Computed values

optB88-vdW gives hexagonal ReNbS2Se2 (space group P-6m2, #187) ((0001)-plane biaxial strain: -3%) a density of states within about 0.2 eV of the Fermi energy of 0.876 states/eV per atom, an energy relative to the unstrained structure of 26.32 meV/atom and a mean in-plane stress σ_∥ (positive = tensile) of -6.701 GPa. r2SCAN predicts that orthorhombic Co2C (space group Pnnm, #58) (sheared by +3% between the [001] and [010] axes) has a density of states within about 0.2 eV of the Fermi energy of 0.896 states/eV per atom, an energy relative to the unstrained structure of 2.714 meV/atom and a shear stress component of 3.241 GPa. r2SCAN predicts that rhombohedral NiCo3Si4 (space group R3, #146) (under 6 GPa) has a density of states within about 0.2 eV of the Fermi energy of 0.367 states/eV per atom. PBE predicts that rock-salt ZrN (space group Fm-3m) has a density of states within about 0.2 eV of the Fermi energy of 0.330 states/eV per atom, a Fermi-surface average of v_F of 10.25 10⁵ m/s, a Voigt–Reuss–Hill shear modulus of 146.5 GPa, a Hill-averaged Young's modulus of 367.7 GPa, an elastic modulus C11 of 526.5 GPa and an elastic modulus C12 of 111.7 GPa. In the lab, ZrN (Fm-3m) shows a shear modulus of 153 GPa (rock salt, average shear modulus), a Young's modulus of 392 GPa (polycrystal, sound velocity), a C11 of 471 GPa (rock salt) and a C12 of 88 GPa (295 K, neutron scattering).